## Al2InGaO6 (P-6m2), cell parameters taken from Sc2InGaO6
GGA-PBE results
theoretical minimum direct band gap: 1.567 eV

## AgFeMn2O6 (R3)
GGA-PBEsol results
remark: doubtful: the gap is so narrow that the bands may be inverted
electron band mass: 3.69 m₀

## HfMoSe4, free-standing 2D crystal
vdW-DF-cx results
work function φ: 5.75 eV

## MnFeCo6 (P4/mmm)
SevenNet-0 (machine-learned potential) results
remark: without LO-TO splitting
ω_max(Γ): 221 cm-1

## ZrTi2N3 (I4/mmm), -2% biaxial strain in the (001) plane
GGA-PBEsol results
lattice parameter a: 3.016 Å
lattice parameter c: 13.12 Å
mass density: 6.371 g/cm3
average nearest-neighbour interatomic distance: 2.082 Å
shortest Zr–X distance (X in the first shell): 2.133 Å
maximum first-shell Zr–neighbour separation r_max: 2.227 Å

## Ba2CoPd4Al4 (Cmce)
GGA-PBE results
net magnetization: 0.00 μ_B/atom

## NiPtAsI (P3m1), P = 8 GPa
GGA-PBE results
ΔV/V: -8.968 %

## Pb2ZrTiO6 (Pmm2), +2% isotropic strain within the (010) plane
LDA results
volume: 13.5 Å³ per atom

## Co (Im-3m)
GGA-PBE results
remark: doubtful: the cell is unstable against strain in DFT
c11: 194.3 GPa
c12: 214.8 GPa
c44: 139.2 GPa

## Cd2SeTe (P-6m2)
GGA-PBEsol results
mass density: 7.152 g/cm3
average nearest-neighbour interatomic distance: 2.899 Å
lattice parameter a: 4.111 Å
lattice parameter c: 6.845 Å
mean bond length between the Cd site and its 8 nearest neighbours: 3.051 Å

## GeScSbSe4 (I-4m2), -2.4% uniaxial strain along [001]
r²SCAN results
theoretical minimum direct band gap: 0.200 eV

## Ge2STe (Pm), ε_biax = +1.6% in the (100) plane, all other strains zero
GGA-PBE results
electron band mass: 0.27 m₀

## C54-TiSi2, +1% uniaxial deformation along [001]
MS2 results
density of states within about 0.2 eV of the Fermi energy: 0.361 states/eV per atom

## Fe2PtCo (Pmmm), cell parameters taken from Fe2PtPd
GGA-PBEsol results
net magnetization: 1.92 μ_B/atom

## GeSiO4 (Cmmm), +1.6% uniaxial deformation along [100]
revPBE+D3(BJ) results
electron band mass: 0.34 m₀

## CrNbCN (R3m), +4.5% shear strain between [11-20] and [1-100]
GGA-PBE results
density of states within about 0.2 eV of the Fermi energy: 0.338 states/eV per atom
largest local magnetic moment (spin contribution): 2.081 μB
E_strain: 11.06 meV atom⁻¹
τ_shear: 7.784 GPa

## Cs2Pb2Br3I3 (Pmmm)
GGA-PBE results
direction-averaged hole mass m_h (harmonic mean): 0.121 m₀

## LiCoF4 (P2_1/c), -3% uniaxial deformation along [100]
AM05 results
remark: not the ground state
volume: 10.9 Å³ per atom
experiment: unstrained LiCoF4 (P21/c): volume 10.65 Å³/atom (diffraction)

## Sr2ZrRuO6 (I4/m), P = 1.5 GPa
GGA-PBE results
density of states within about 0.2 eV of the Fermi energy: 0.247 states/eV per atom
electron spin polarization in an energy window around E_F: -98.25 %
largest local magnetic moment (spin contribution): 1.458 μB

## Zn2SSe (F-43m)
HSE06@PBE results
theoretical band gap: 2.67 eV

## LaScO3 (I4/mcm)
SevenNet-0+D3(BJ) (machine-learned potential) results
volume: 13.1 Å³ per atom
experiment: LaScO3 (Pnma): volume 13.31 Å³/atom (diffraction)

## PtAgCuAl (Pmmm), P = 3 GPa
PET-MAD-S 1.6 (machine-learned potential) results
volume: 14.1 Å³ per atom

## TiWGe (P-62m), at 3 GPa
r²SCAN results
density of states within about 0.2 eV of the Fermi energy: 0.763 states/eV per atom

## Al4Sb3P (P-43m), +2% uniaxial deformation along [111]
WC results
volume: 27.5 Å³ per atom